Simulation summary

ordered Ba₀.₅Sr₀.₅ZrO₃ in Imm2, no. 44, +1% uniaxial strain along [100] by DFT-r2SCAN -> lattice constant a 5.952 Å, b 8.278 Å, c 5.887 Å, calculated density 5.764 g cm⁻³, nearest-neighbor distance averaged over all atoms 2.206 Å, min. O–1NN distance 2.092 Å
brookite (titanium dioxide), +0.75% uniaxial strain along [100] by DFT-r2SCAN -> lattice constant a 5.188 Å, b 9.165 Å, c 5.449 Å, calculated density 4.095 g cm⁻³, nearest-neighbor distance averaged over all atoms 1.892 Å, min. O–1NN distance 1.873 Å; vs measured: TiO2 (Pbca): a = 5.145, b = 9.184, c = 5.447 Å (diffraction, on the paper's own axes); unstrained TiO2 (brookite, Pbca): density = 4.1 g/cm³ (specific gravity)
ScRh4In3 in Pmmm, +1.5% uniaxial strain along [010] by DFT-r2SCAN -> lattice constant a 3.327 Å, b 4.493 Å, c 8.865 Å, calculated density 10.04 g cm⁻³, nearest-neighbor distance averaged over all atoms 2.763 Å, min. Rh–1NN distance 2.754 Å
Sn₃S in Pmm2, no. 25, +2% biaxial strain in the (001) plane by DFT-r2SCAN -> lattice constant a 4.325 Å, b 5.982 Å, c 4.293 Å, calculated density 5.805 g cm⁻³, nearest-neighbor distance averaged over all atoms 2.834 Å, min. Sn–1NN distance 2.677 Å
YCo in Cmcm, no. 63, -3% uniaxial strain along [100] by DFT-r2SCAN -> lattice constant a 3.979 Å, b 10.41 Å, c 3.846 Å, calculated density 6.165 g cm⁻³, nearest-neighbor distance averaged over all atoms 2.538 Å, min. Y–1NN distance 2.852 Å; vs measured: YCo (Cmcm): a = 4.106, b = 10.358, c = 3.906 Å (single-crystal and powder diffraction, on the paper's own axes)
Cu₉In₂Ge in P4/mmm, no. 123 by DFT-r2SCAN -> lattice constant a 3.769 Å, c 11.25 Å, calculated density 9.082 g cm⁻³, nearest-neighbor distance averaged over all atoms 2.617 Å, min. In–1NN distance 2.666 Å, maximum distance from In to its first-shell neighbors 2.717 Å
TiNb4 in C2/m, +1.6% uniaxial strain along [100] by DFT-r2SCAN -> lattice constant a 14.06 Å, b 4.587 Å, c 2.811 Å, calculated density 7.780 g cm⁻³, nearest-neighbor distance averaged over all atoms 2.808 Å, min. Ti–1NN distance 2.811 Å
ZrNb₂Ti₃Ge₂Si in Amm2, no. 38 by DFT-r2SCAN -> lattice constant a 3.659 Å, b 11.98 Å, c 6.879 Å, calculated density 6.542 g cm⁻³, nearest-neighbor distance averaged over all atoms 2.616 Å, min. Ge–1NN distance 2.608 Å
V2TaNbO8 in Cmm2, spins ferromagnetic by DFT-r2SCAN -> lattice constant a 6.613 Å, b 6.618 Å, c 6.057 Å, calculated density 6.311 g cm⁻³, nearest-neighbor distance averaged over all atoms 1.963 Å
ordered PbS₀.₄Se₀.₂Te₀.₄ in I4mm, no. 107 by DFT-r2SCAN -> lattice constant a 4.420 Å, c 31.97 Å, calculated density 7.626 g cm⁻³, nearest-neighbor distance averaged over all atoms 2.937 Å, min. Se–1NN distance 2.867 Å, maximum distance from Se to its first-shell neighbors 3.126 Å
B2 magnesium oxide by DFT-HSE06 -> lattice constant a 2.619 Å, calculated density 3.724 g cm⁻³, nearest-neighbor distance averaged over all atoms 2.268 Å, min. Mg–1NN distance 2.268 Å, maximum distance from Mg to its first-shell neighbors 2.268 Å; vs measured: MgO (periclase, Fm-3m): density = 3.5 g/cm³
niobium ditelluride in P6₃/mmc, no. 194, -1% biaxial strain in the (0001) plane by r2SCAN+D3(BJ) -> lattice constant a 3.656 Å, c 27.22 Å, calculated density 7.338 g cm⁻³, nearest-neighbor distance averaged over all atoms 2.789 Å, min. Te–1NN distance 2.785 Å, maximum distance from Te to its first-shell neighbors 2.792 Å; vs measured: unstrained NbTe2 (hexagonal): density = 7.62 g/cm³